DFT results

According to r²SCAN, against HSE06's band edges, a vanadium-on-In substitution in Cu2ZnIn2S5 (copper zinc indium sulfide) [Cm, no. 8] has an EC − ED of 0.86 eV, an energy separation between the deepest defect level and the nearest band edge of 0.30 eV, a photon energy ħω_max at the maximum of the defect emission band of 0.74 eV and a defect capture barrier Eb (classical) of 1.10 eV. According to r²SCAN+U+rVV10, the (011) face of VO2(M1) [P21/c, no. 14] has an ionization energy of 6.49 eV. At the r²SCAN level, FeIr2 [Immm] shows an elastic shear modulus of 140 GPa and a Young's modulus of 360 GPa. According to r²SCAN+rVV10, TlAuTe3 (thallium gold telluride) [C2/c, no. 15] (remark: another defect is cheaper) has a lowest E_f (antisite pair) of 0.97 eV. According to r²SCAN, Rh5B2 (rhodium boride) [C2/c, no. 15] has a K0 of 272 GPa. At the r²SCAN level, the (102) face of Cd3BeS4 (cadmium beryllium sulfide) [I-42m, no. 121] shows an ionization energy of 6.38 eV. At the r²SCAN level, Y3IrO6 (yttrium iridium oxide) [R-3, no. 148] shows a magnetization M of 0.00 μB/atom. At the r²SCAN level, intermetallic YCu4Al(010) [Cmmm, no. 65] shows a γ_surf of 1.51 J/m2. At the r²SCAN level, InIrO4 (indium iridium oxide) [P2/c, no. 13] shows a maximum local moment m_max of 0.70 Bohr magnetons, a magnetic polarization J of 0.00 T, an unsigned degree of spin polarisation at EF of 0.00 % and an energy gain of the FM state over the most stable alternative spin configuration of -17 meV per magnetic atom. According to r²SCAN, Fe4Co5 [I4/mmm] has a maximum local moment m_max of 3.08 Bohr magnetons, a magnetic polarization J of 2.38 T, an unsigned degree of spin polarisation at EF of 19 % and an energy gain of the FM state over the most stable alternative spin configuration of 71 meV per magnetic atom. According to r²SCAN+rVV10, cubic perovskite SrSiO3 has a volume of 9.7 A^3/atom. Measurements on SrSiO3 (C2/c) find a volume of 14.87 Å³/atom (293 K, diffraction). At the HSEsol level, Pb11GaSn4Te16 (lead gallium tin telluride) [Cm, no. 8] shows a calculated band-gap energy of 0.00 eV. According to r²SCAN, Mn3Pd [P-4m2] has a magnetization M of 0.00 μB/atom. At the r²SCAN level, kukharenkoite-(La) (Ba2La(CO3)3F) shows a volume of 13.7 A^3/atom. Measurements on it find a volume of 13.68 Å³/atom (diffraction). At the a hydrogen-like model (on r²SCAN+rVV10's band mass) level, a Sn-on-Mg antisite in MgHgSn2As4 (magnesium mercury tin arsenide) [I-4, no. 82] (remark: a hydrogen-like estimate) shows an EC − ED (DD-RSH-CAM) of 0.00 eV and a min(ET − EV, EC − ET) for the deepest defect level in DD-RSH-CAM of 0.01 eV. At the the study of adsorption in HSE06+D4 (starting from r²SCAN's structures) level, the (010) face of ZnTiNb2O8 (zinc titanium niobium oxide) [C2/c, no. 15] shows an energy of adsorption of CO from the D4-corrected HSE06 hybrid functional of -0.47 eV. According to r²SCAN, intermetallic Mn3Ni9Ga4 [P4/mmm, no. 123] has an elongation of the equilibrium crystal shape of 1, an ECS flatness of 1.03, a weighted surface energy γ̄ (Wulff shape) of 1.81 J/m2, a nanoparticle formation energy (size 5 nm) of -0.181 eV atom⁻¹ and an equilibrium morphology sphericity of 0.92. At the r²SCAN level, the (211) face of Cr4Al13Si4 (chromium aluminum silicide) [F-43m, no. 216] shows a γ_surf of 1.56 J/m2. According to an optimally tuned hybrid (PBE-based, with a spin-orbit correction), La3InO6 (lanthanum indium oxide) [Cmc21, no. 36] has a calculated optimally tuned hybrid-functional separation between the lowest direct gap and the fundamental gap of 0.15 eV. At the r²SCAN+U level, Fe2Ge3O8 [P43212, no. 96] shows a K0 of 156 GPa. At the r²SCAN with independent particles and HSE06's gap, at 589 nm level, BaYCuS3 [Cmcm] (gap: HSE06, wavelength: 589, thickness: 500) shows a refractive index n at 589 nm (below the direct band gap) of 2.54 and a refractive-index anisotropy Δn at 589 nm (when below the direct energy gap) of 0.084. According to r²SCAN, Re2N (rhenium nitride) [P63/mmc, no. 194] has a calculated band-gap energy of 0.00 eV. At the r²SCAN level, Ti4NbGe3 (titanium niobium germanide) [P-31m, no. 162] shows a magnetization M of 0.00 μB/atom. At the r²SCAN level, CaSO4 [Cmcm, no. 63] shows a formation energy from the elements of -2.35 eV atom⁻¹. In experiments on it, the formation enthalpy is -1434 kJ/mol (high-temperature oxide melt solution calorimetry). According to vdW-DF3-opt2, Sr [Fm-3m] has a formation energy from the elements of 0.00 eV atom⁻¹. At the r²SCAN level, Ca5Bi3O (calcium bismuth oxide) [I4/mcm, no. 140] shows an elastic shear modulus of 18 GPa and a Young's modulus of 46 GPa. At the r²SCAN level, intermetallic V3Ni12Al [P-6m2, no. 187] shows a magnetization M of 0.09 μB/atom. According to r²SCAN+rVV10, the (11-23) face of In2SnTe (indium tin telluride) [R3m, no. 160] has a γ_surf of 0.46 J/m2. At the r²SCAN level, intermetallic Co2Pd3 [R-3m, no. 166] shows a volume of 13.5 A^3/atom. At the RPBE level, the (111) surface of PdPt6Cu [Fm-3m] shows a ΔE_H (RPBE) of -0.43 eV, a ΔE_O (RPBE) of 1.31 eV and a ΔE_H* − ΔE_O* (RPBE) of -1.74 eV. At the r²SCAN level, intermetallic Mg6Cu2In(10-11) [P-62m, no. 189] shows a work function of 3.64 eV. According to r²SCAN, intermetallic Th2Pd2Bi [P4/mbm, no. 127] has a K0 of 105 GPa.